Simulation summary

F4 K3 Na1 (Fmm2) | HSE06 | theoretical electronic band gap 8.09 eV
ZnC2PH6F (P21/c) | HSE06 | theoretical electronic band gap 4.02 eV
germanous chloride (Pnma) | HSE06 | theoretical electronic band gap 3.89 eV
F1 Na3 O3 Se1 (R3m) | HSE06 | theoretical electronic band gap 6.14 eV
La1 N2 Sb1 (C2/c) | HSE06 | theoretical electronic band gap 1.19 eV
Be1 Ca4 N6 Si2 (Fddd) | r2SCAN | theoretical electronic band gap 2.76 eV
InTiO(PO4) (Pna21) | HSE06 | theoretical electronic band gap 2.31 eV
La1 Pt1 Sb1 (F-43m) | QSGW | theoretical electronic band gap 0.68 eV
Ba2AlNbO6 (R-3m) | HSE06 | theoretical electronic band gap 4.22 eV
Be2 I1 Sb1 (I-42d) | DD-r2SCANH with spin-orbit coupling | theoretical electronic band gap 2.46 eV
HfTiIr6 (P4/mmm) | r2SCAN | theoretical electronic band gap 0.00 eV
B2 TiPt | r2SCAN | theoretical electronic band gap 0.00 eV
Al1 As1 F1 Na1 O4 (C2/c) | HSE06 | theoretical electronic band gap 6.01 eV
Mg2AuIn (F-43m) | r2SCAN | theoretical electronic band gap 0.00 eV
Cl1 F1 N2 Th2 (R3m) | HSE06 | theoretical electronic band gap 3.09 eV
arsenic(III) selenide (R-3m) | HSE06 | theoretical electronic band gap 0.88 eV [lab value: As2Se3 (amorphous): optical gap 1.73 eV (300 K, bulk glass)]
Hf2ClF7 (Pm) | rev-vdW-DF2 | theoretical electronic band gap 4.44 eV
AlSiTe3 (P-31m) | r2SCAN+D4 | theoretical electronic band gap 1.44 eV
Be1 Ge1 H1 La1 (P3m1) | HSE06 | theoretical electronic band gap 0.94 eV
Ag1 Li1 Nb2 O6 (R-3) | HSE06 | theoretical electronic band gap 4.16 eV
maldonite (Au2Bi) | r2SCAN | theoretical electronic band gap 0.00 eV [lab value: band gap 0 eV (a metal, no gap)]
Ag1 I2 N2 Zr2 (R-3m) | r2SCAN+rVV10 | theoretical electronic band gap 0.00 eV
cupric selenide (P4/nmm) | r2SCAN+rVV10 | theoretical electronic band gap 0.00 eV
Br3 Ge1 H4 N1 (R3m) | HSE06 | theoretical electronic band gap 1.70 eV
CsHgTaTe4 (I-4) | HSE06 | theoretical electronic band gap 2.04 eV
beta-trilithium tantalate | HSE06 | theoretical electronic band gap 6.22 eV [lab value: smallest direct gap 4.85 eV (diffuse reflectance)]
dilithium cyanamide (I4/mmm) | HSE06 | theoretical electronic band gap 4.89 eV
RhTaO4 (I41md) | DD-r2SCANH with spin-orbit coupling | theoretical electronic band gap 2.61 eV
Li1 Na1 P2 Zn2 (P6_3mc) | HSE06 | theoretical electronic band gap 1.57 eV
CsCuMnTe2 (I-4m2) | HSE06 | theoretical electronic band gap 2.40 eV
Li3MgZrN3 (R3m) | HSE06 | theoretical electronic band gap 2.41 eV
K2YScO4 (P2/c) | HSE06 | theoretical electronic band gap 5.45 eV